Simulation summary

LaYC₂I₂ [Cm], ε_biax = +3.6% in the (001) plane; vdW-DF-cx; DOS near EF (about ±0.2 eV) 0.313 states/eV per atom; strain energy per atom 16.70 meV atom⁻¹; average in-plane normal stress (+ tensile, − compressive) 2.724 GPa
MnFe₃ [Pmm2]; DFT-r2SCAN; DOS near EF (about ±0.2 eV) 1.081 states/eV per atom; mean Fermi speed 3.112 10⁵ m/s
tungsten triselenide [P4/nmm]; DFT-r2SCAN (remark: doubtful); DOS near EF (about ±0.2 eV) 0.153 states/eV per atom
Ti₃Bi [P6₃/mmc]; DFT (LDA); DOS near EF (about ±0.2 eV) 1.515 states/eV per atom
Cu₄AlSi [P-6m2]; DFT-PBEsol; DOS near EF (about ±0.2 eV) 0.276 states/eV per atom
Ba2FeNbO6 [P4/mmm], +1% uniaxial strain along [100]; DFT-PBEsol (remark: not the ground state); DOS near EF (about ±0.2 eV) 0.266 states/eV per atom; spin polarisation near the Fermi level -40.74 %; largest atomic spin magnetic moment 3.321 μB; strain energy per atom 0.937 meV atom⁻¹; σ_uniaxial (tensile > 0) 2.417 GPa
molybdenum monophosphide [P6₃/mmc], ε_biax = +3% in the (10-10) plane; DFT-PBEsol; DOS near EF (about ±0.2 eV) 0.454 states/eV per atom; strain energy per atom 34.89 meV atom⁻¹; average in-plane normal stress (+ tensile, − compressive) 12.92 GPa
CoPtCu [P3m1], lattice parameters set to CoNiCu values; DFT-PBEsol; DOS near EF (about ±0.2 eV) 0.752 states/eV per atom; spin polarisation near the Fermi level -58.78 %; largest atomic spin magnetic moment 1.509 μB
SrCo2Ge2 [I4/mmm]; DFT-PBEsol; DOS near EF (about ±0.2 eV) 0.465 states/eV per atom; directionally averaged bare plasma frequency 3.497 eV; ab-plane unscreened plasma frequency 3.114 eV; ωp ∥ c 4.158 eV; ⟨ρλ⟩ (orientational average) 19.07 10⁻¹⁶ Ω m²; resistivity–mean free path product in the basal plane 20.90 10⁻¹⁶ Ω m²
TaNbTi2Si4 [Pmmm], at 2.5 GPa; DFT-PBE; DOS near EF (about ±0.2 eV) 0.535 states/eV per atom
TiSi₂C₂Sn [P3m1]; DFT-PBE; DOS near EF (about ±0.2 eV) 0.422 states/eV per atom; largest atomic spin magnetic moment 0.177 μB
Ge2PbC3 [P3m1], -1.5% uniaxial strain along [0001]; DFT (LDA); DOS near EF (about ±0.2 eV) 0.044 states/eV per atom; strain energy per atom 3.215 meV atom⁻¹; σ_uniaxial (tensile > 0) -5.315 GPa
Ta₂PdS₆ [C2/m], +3% axial strain in the [010] direction; DFT-PBE; DOS near EF (about ±0.2 eV) 0.085 states/eV per atom
Sn₂AsBr [Amm2], 2 GPa; rVV10 (remark: doubtful); DOS near EF (about ±0.2 eV) 0.151 states/eV per atom
molybdenum [Fm-3m]; DFT-r2SCAN; DOS near EF (about ±0.2 eV) 1.168 states/eV per atom; mean Fermi speed 5.582 10⁵ m/s
ZrSiN2 [P4/mmm]; DFT-PBEsol; DOS near EF (about ±0.2 eV) 0.417 states/eV per atom; mean Fermi speed 7.389 10⁵ m/s
VZn₃ [Pm-3m], (001)-plane biaxial strain: -4.5%, cell clamped out of plane; DFT-PBEsol; DOS near EF (about ±0.2 eV) 0.448 states/eV per atom; mean Fermi speed 3.799 10⁵ m/s
GeSi₃C [C2/m]; DFT-PBE (remark: doubtful); DOS near EF (about ±0.2 eV) 0.079 states/eV per atom
ZrNiAl-type YPdAl, ε_biax = -3% in the (11-20) plane; DFT-PBEsol; DOS near EF (about ±0.2 eV) 0.697 states/eV per atom
alpha-nickel sulphide, ε_biax = +1% in the (0001) plane; DFT-PBEsol; DOS near EF (about ±0.2 eV) 0.630 states/eV per atom; mean Fermi speed 3.650 10⁵ m/s; strain energy per atom 1.892 meV atom⁻¹; average in-plane normal stress (+ tensile, − compressive) 2.500 GPa
Co [Fm-3m]; DFT-PBE; DOS near EF (about ±0.2 eV) 1.192 states/eV per atom; mean Fermi speed 3.672 10⁵ m/s; spin polarisation near the Fermi level -74.48 %; arithmetic mean of the Voigt and Reuss shear moduli 101.5 GPa; Hill Young's modulus EH 263.0 GPa; elastic constant C11 292.7 GPa [experimental value: Young's modulus = 199.7 GPa (β (fcc), 298 K), C11 = 225 GPa (298 K); Co (P63/mmc): shear modulus = 80 GPa (298 K)]
InBGe [P6₃/mmc]; DFT-PBE (remark: doubtful: the k-mesh, or the interpolation on it, may be too coarse); DOS near EF (about ±0.2 eV) 0.298 states/eV per atom
CuZr [R-3m]; DFT-PBE; DOS near EF (about ±0.2 eV) 1.044 states/eV per atom; mean Fermi speed 3.984 10⁵ m/s
hcp Ir [P63/mmc]; RPBE; DOS near EF (about ±0.2 eV) 1.261 states/eV per atom; mean Fermi speed 5.150 10⁵ m/s
C15 HfMo₂, +1% strain along the [110] axis, no transverse cell relaxation; DFT-PBEsol; DOS near EF (about ±0.2 eV) 0.523 states/eV per atom; strain energy per atom 1.552 meV atom⁻¹; σ_uniaxial (tensile > 0) 3.065 GPa
RuPt [P-6m2], 4 GPa; rev-vdW-DF2; DOS near EF (about ±0.2 eV) 1.395 states/eV per atom; mean Fermi speed 3.603 10⁵ m/s
Ti₂NbCN₂ [P-3m1], ε_biax = -3% in the (0001) plane; DFT-PBEsol (remark: doubtful: the k-mesh, or the interpolation on it, may be too coarse); DOS near EF (about ±0.2 eV) 0.370 states/eV per atom
NbMoN₂ [P-3m1], -2% axial strain in the [0001] direction; DFT-PBE; DOS near EF (about ±0.2 eV) 0.381 states/eV per atom
LiMo₃S₆ [P-3m1]; RPBE; DOS near EF (about ±0.2 eV) 0.561 states/eV per atom
Cs₂CuF₄ [I4/mmm]; DFT-PBEsol (remark: doubtful: the cells may be in different spin or electronic states, so their differences needn't come from the stated change); DOS near EF (about ±0.2 eV) 0.154 states/eV per atom
Al₃N₂As [P3m1]; DFT-PBE; DOS near EF (about ±0.2 eV) 0.178 states/eV per atom; arithmetic mean of the Voigt and Reuss shear moduli 47.18 GPa; Hill Young's modulus EH 124.4 GPa; elastic constant C11 174.2 GPa; elastic constant C12 49.92 GPa; elastic constant C13 90.87 GPa
CuNi₃Sn₂Bi [Cm], +2% axial strain in the [001] direction; DFT (LDA); DOS near EF (about ±0.2 eV) 0.526 states/eV per atom